monoclinic CuCd2GaS4 (space group Cm); HSE; least vertical distance from the electrons' band to the next, near its edge, in HSE06, up to 5 eV: 1.38 eV
orthorhombic Pb4Sn2TaAsO13 (space group Pmn2_1); r²SCAN; volume: 13.7 Å³/atom
monoclinic LiPr2FeO6 (space group P2_1/c), gap: own, wavelength: 633, thickness: 200; r²SCAN with independent particles and r²SCAN's gap, at long wavelengths; long-wave refractive index by independent particles: 2.71; long-wave birefringence by independent particles: 0.019
triclinic SnTa2MoTeSe2S3 (space group P-1); r²SCAN; bulk modulus: 63 GPa
LiMgVO4 (space group Imma); r²SCAN+U; energy of formation: -2.67 eV/atom
orthorhombic WMoAlB2 (space group Cmcm); r²SCAN; shear modulus: 149 GPa; Young's modulus: 377 GPa
cubic Au4Be3 (space group I-43d); r²SCAN; net moment: 0.00 μB/atom
cubic InTaO3 (space group Fd-3m); r²SCAN; density: 7.71 g/cm³; states at Fermi level: 0.054 per eV per atom
wurtzite AlSb(10-10) surface (space group P6_3mc); r²SCAN; surface energy: 0.57 J/m2
tetragonal LuCuAsO (space group P4/nmm); r²SCAN; energy of formation: -1.84 eV/atom
Hf3S4 (space group Pnnm); Boltzmann transport at a constant relaxation time (r²SCAN's bands fitted to HSE06's, with spin-orbit coupling); Seebeck coefficient without doping at 300 K: -6 μV/K; conductivity mass with 10²⁰ electrons per cm³ at 300 K: 0.42 mₑ; Seebeck coefficient with 10²⁰ electrons per cm³ at 300 K from the bands alone: -6 μV/K; conductivity mass with 10²⁰ holes per cm³ at 300 K: 0.44 mₑ; Seebeck coefficient with 10²⁰ holes per cm³ at 300 K from the bands alone: -5 μV/K; complexity factor with 10²⁰ electrons per cm³ at 300 K: 3.2
triclinic Hf3ZrO8 (space group P-1); HSE; theoretical least direct gap: 5.86 eV; theoretical band gap with spin-orbit coupling: 5.69 eV
NdCrMnB6 (space group Imm2); r²SCAN (remark: 4f moments left out); largest atomic moment: 2.08 μB; magnetisation: 0.00 T; size of the spin polarisation at Fermi level: 0.00 %; lead of parallel spins over the best other order: -29.4 meV per magnetic atom
tetragonal Ag2BeGeO4 (space group I-4); AMSET without the carriers' screening of phonons (r²SCAN's bands fitted to HSE06's, with spin-orbit coupling); share of polar phonons in the pure crystal's scattering of holes at 900 K: 91 %; ratio of the best axis's peak power factor with holes at 900 K by AMSET to the worst axis's at that doping: 5.4; peak power factor with holes at 900 K by AMSET along the best axis: 2.6 μW/(cm K²); conductivity with 10¹⁹ holes per cm³ at 900 K by AMSET: 0.00 S/cm; mobility with 10¹⁹ holes per cm³ at 900 K by AMSET: 0.0 cm²/(V s)
zinc-blende CdTe (space group F-43m); r²SCAN+rVV10; volume: 34.8 Å³/atom; vs experiment: volume 34.01 Å³/atom (diffraction)
ternary skutterudite Ge3Ir2S3(10-11) surface (space group R-3); r²SCAN+rVV10 (remark: may be polar); surface energy: 1.34 J/m2
NiPtS2Br2 (space group P-3m1); r²SCAN+rVV10 (remark: the magnetic order is undecided); largest atomic moment: 1.52 μB; magnetisation: 0.06 T; lead of parallel spins over the best other order: -3 meV per magnetic atom
tetragonal Sc5PS4 (space group I4/m); GGA-PBEsol; phonon-limited resistivity at 300 K: 20.2 μΩ cm
orthorhombic Hg2PoSe (space group Cmmm); r²SCAN+rVV10; net moment: 0.00 μB/atom
TlOH (space group R3m); optB86b-vdW; net moment: 0.00 μB/atom
cubic Sb12SiO20 (space group I23); r²SCANh; theoretical band gap: 3.38 eV
hexagonal Hf2InB2 (space group P-6m2); r²SCAN; density: 11.12 g/cm³; energy above competing phases: -36 meV/atom; cohesive energy: 6.28 eV/atom; states at Fermi level: 0.23 per eV per atom
SrLaRh2O6 (space group Pmn21), (010) surface; r²SCAN; work function: 4.88 eV
monoclinic Cs3CuSiTe3Se (space group Cm), temperature: 300; Boltzmann equation in PET-MAD, on a structure that the potential relaxed and DFT didn't; share of the lattice thermal conductivity that is tunnelling between modes at 300 K by the Boltzmann equation in a learned potential: 19.55 %; share of the heat-carrying phonons' scattering that is by four-phonon collisions at 300 K by the Boltzmann equation in a learned potential: 14.4 %; free path beyond which half of the heat is carried at 300 K by the Boltzmann equation in a learned potential: 11.9 nm; lattice thermal conductivity along a at 300 K by the Boltzmann equation in a learned potential: 0.34 W/(m K); lattice thermal conductivity along b at 300 K by the Boltzmann equation in a learned potential: 0.26 W/(m K); lattice thermal conductivity along c at 300 K by the Boltzmann equation in a learned potential: 0.44 W/(m K)